Calculations on HfPtSi (space group F-43m) (biaxial ε∥ = +1.5%, (111) plane) with SevenNet-l3i5 (machine-learned potential) yield an average volume per atom of 19.1 Å³/atom. In experiments on unstrained HfPtSi (Pnma), the volume is 15.91 Å³/atom (diffraction).

Calculations on nickeline (nickel arsenide) (space group P63/mmc) (biaxial ε∥ = +2%, (0001) plane) with revPBE yield a density of electronic states g(E) within roughly 0.2 eV on either side of the Fermi level of 0.702 states/eV per atom, a ⟨vF⟩ of 4.829 10⁵ m/s, an energy difference ΔE with respect to the unstrained lattice of 6.755 meV per atom and an average in-plane stress (tensile positive) of 3.581 GPa.

With rev-vdW-DF2, we obtain for TiSiC2 (space group R3m) a hole effective mass (harmonic mean over directions) of 1.410 m₀.

With PET-MAD-S 1.6 (machine-learned potential), we obtain for NbSiAs (space group P4/nmm) an enthalpy of formation of -0.64 eV atom⁻¹.